Task: estimate the r²SCAN result for ordered Sc$_{0.5}$Al$_{0.5}$N in P3m1, No. 156 (remark: doubtful).
Answer: mean electron mass 0.79 electron masses

Experimentally, unstrained Sr2ZnWO6 (P21/c) has a volume of 12.52 Å³/atom (diffraction).
Task: estimate the PET-OMat-S (machine-learned potential) result for double perovskite Sr$_{2}$ZnWO$_{6}$ in P2$_{1}$/c, No. 14 (-0.75% equibiaxial strain in (001)).
Answer: volume 13.0 Å³ per atom

Task: estimate the DFT-LDA result for SbVAs₂Cl₂ in P3m1 (keeping the SbNbAs₂Cl₂ lattice).
Answer: density of states within about 0.2 eV of the Fermi level 0.714 states/eV per atom, spin polarisation near the Fermi level 1.05 % and largest spin moment on one atom 0.329 μB

Q: What does r²SCAN give for Na$_{2}$SrSiS$_{4}$ in I$\bar{4}$, No. 82?
A: The volume is 24.9 Å³ per atom.

Q: What does DFT-LDA give for ordered Cd$_{0.5}$Hg$_{0.5}$Se in P$\bar{4}$m2, No. 115?
A: The volume is 27.5 Å³ per atom.

Experimentally, SiC (F-43m) has a Debye temperature of 1200 K (3C, quoted as acoustic-phonon Debye temperature, approximate). Experimentally, SiC (phase not stated) has a transverse speed of sound of 7600 m/s (ceramic, 1.8% porosity).
Q: What does non-SCC DFTB (tight binding) give for beta-SiC?
A: The transverse speed of sound in a polycrystal is 7.673 km/s and the elastic Debye temperature is 1144 K.

Q: What does GGA-PBEsol give for ordered Ta$_{0.5}$Nb$_{0.5}$N in Pmm2, No. 25?
A: The bulk modulus is 351 GPa.

Task: estimate the GGA-PBEsol result for Cd2V2O7 in Fd-3m (on the lattice of Cd2Ta2O7).
Answer: mean distance to the nearest neighbour 2.017 Å and mean distance from the V site to its 6 nearest neighbours 1.929 Å

Q: What does r²SCAN give for In$_{2}$GaN$_{3}$ in Imm2, No. 44?
A: The volume is 14.1 Å³ per atom.

Q: What does PBE+D3(BJ) give for VMoSSeTe$_{2}$ in P3m1, No. 156?
A: The lattice constant a is 3.363 Å, the lattice constant c is 25.59 Å, the density is 6.799 g/cm³, the mean distance to the nearest neighbour is 2.527 Å, the shortest distance from Mo to its first shell of neighbours is 2.425 Å and the longest distance from Mo to its first shell of neighbours is 2.719 Å.

Task: estimate the CHGNet 0.3.0 (machine-learned potential) result for β-MoGe2 in I4/mmm (+1% biaxial strain in the (001) plane) (remark: without LO-TO splitting).
Answer: top optical phonon 161 cm⁻¹

Q: What does SCAN give for VTaO$_{4}$ in P2$_{1}$, No. 4?
A: The largest spin moment on one atom is 1.819 μB.

Task: estimate the HSE result for NaGaTe₂ in I4/mcm (keeping the NaInTe₂ lattice).
Answer: theoretical smallest direct gap 1.082 eV

Task: estimate the GGA-PBE result for In$_{3}$Ga$_{3}$AlSb$_{7}$ in R3m, No. 160 (uniaxial strain ε = -1% along [0001]).
Answer: mean transverse strain 0.224 %

Task: estimate the r²SCAN+rVV10 result for Hf$_{2}$TiNbO$_{8}$ in Cm, No. 8.
Answer: largest spin moment on one atom 0.464 μB

Q: What does GGA-PBEsol give for SnSiO4 in R-3m (at 8 GPa)?
A: The mean electron mass is 0.59 electron masses.

Q: What does GGA-PBEsol give for ordered CeTe$_{0.5}$S$_{0.5}$ in P4/mmm, No. 123 (-1% equibiaxial strain in (100)) (remark: doubtful)?
A: The density of states within about 0.2 eV of the Fermi level is 3.109 states/eV per atom and the spin polarisation near the Fermi level is 60.56 %.

Q: What does PET-OMat-S (machine-learned potential) give for ordered Ta$_{0.6}$Nb$_{0.4}$C in C2/m, No. 12 (+1.2% equibiaxial strain in (010))?
A: The energy relative to the unstrained cell is 5.492 meV/atom and the mean in-plane stress, positive in tension is 6.508 GPa.

Task: estimate the GGA-PBEsol result for CoNi2GeSi2 in Pm (+1.5% biaxial strain in the (001) plane).
Answer: lattice constant a 4.799 Å, lattice constant b 3.251 Å, lattice constant c 9.055 Å, density 7.174 g/cm³, mean distance to the nearest neighbour 2.344 Å and shortest distance from Ge to its first shell of neighbours 2.372 Å

Q: What does rev-vdW-DF2 give for ordered Ge$_{0.5}$Si$_{0.5}$C in Pmm2, No. 25?
A: The energy relative to the P-6m2 order with 0% unlike pairs is -27.27 meV/atom.

Task: estimate the PBE+U result for GdAu$_{2}$Al in Pnma, No. 62.
Answer: lattice constant a 7.996 Å, lattice constant b 7.152 Å and lattice constant c 5.727 Å

Q: What does optB88-vdW give for AuCuSn$_{2}$ in Imm2, No. 44 (uniaxial strain ε = -0.5% along [010])?
A: The volume is 22.0 Å³ per atom.

Task: estimate the WC result for Hf2TaNbC4 in Imma (Imma order with 62% unlike pairs).
Answer: theoretical band gap 0.00 eV

Task: estimate the DFT-LDA result for ScIn3O6 in P-3m1.
Answer: theoretical smallest direct gap 1.089 eV

Task: estimate the GGA-PBE result for NdFe2In9 in P6/mmm.
Answer: energy of formation 0.03 eV per atom

Task: estimate the r²SCAN result for CaSrTi$_{2}$O$_{6}$ in P4mm, No. 99.
Answer: energy of formation -3.42 eV per atom

Task: estimate the PBE+D3 result for rock-salt InAs in Fm-3m.
Answer: density of states within about 0.2 eV of the Fermi level 0.589 states/eV per atom, mean Fermi velocity 8.184 10⁵ m/s and energy relative to the P4/mmm structure -173.1 meV/atom

Q: What does GGA-PBEsol give for Al$_{6}$P$_{5}$N in P31m, No. 157?
A: The hole mass (harmonic mean over directions) is 0.428 m_e, the shear modulus (Hill average) is 49.31 GPa, the Young's modulus (Hill average) is 126.8 GPa, the elastic constant C11 is 171.5 GPa and the elastic constant C12 is 70.27 GPa.

Q: What does PBE+D3(BJ) give for ordered In$_{0.5}$Ga$_{0.5}$S in P$\bar{6}$m2, No. 187?
A: The density is 4.344 g/cm³, the mean distance to the nearest neighbour is 2.440 Å, the lattice constant a is 3.726 Å, the lattice constant c is 15.81 Å and the mean distance from the S site to its 3 nearest neighbours is 2.440 Å.

Task: estimate the r²SCAN result for SrBaHfZrO$_{6}$ in P4/mmm, No. 123.
Answer: energy of formation -3.68 eV per atom

Q: What does GGA-PBE give for Hf$_{2}$SnSiO$_{8}$ in I$\bar{4}$m2, No. 119 (+3% equibiaxial strain in (001))?
A: The lowest optical phonon at the zone centre (negative if imaginary) is 69.14 cm⁻¹, the mean electronic relative permittivity is 4.311, the long-wavelength refractive index (mean over directions) is 2.076 and the birefringence (extraordinary less ordinary index) is 0.153.

Q: What does DFT-LDA give for Pb$_{3}$Se$_{2}$Te in C2/m, No. 12 (+1% equibiaxial strain in (001))?
A: The energy relative to the unstrained cell is 1.591 meV/atom and the mean in-plane stress, positive in tension is 0.863 GPa.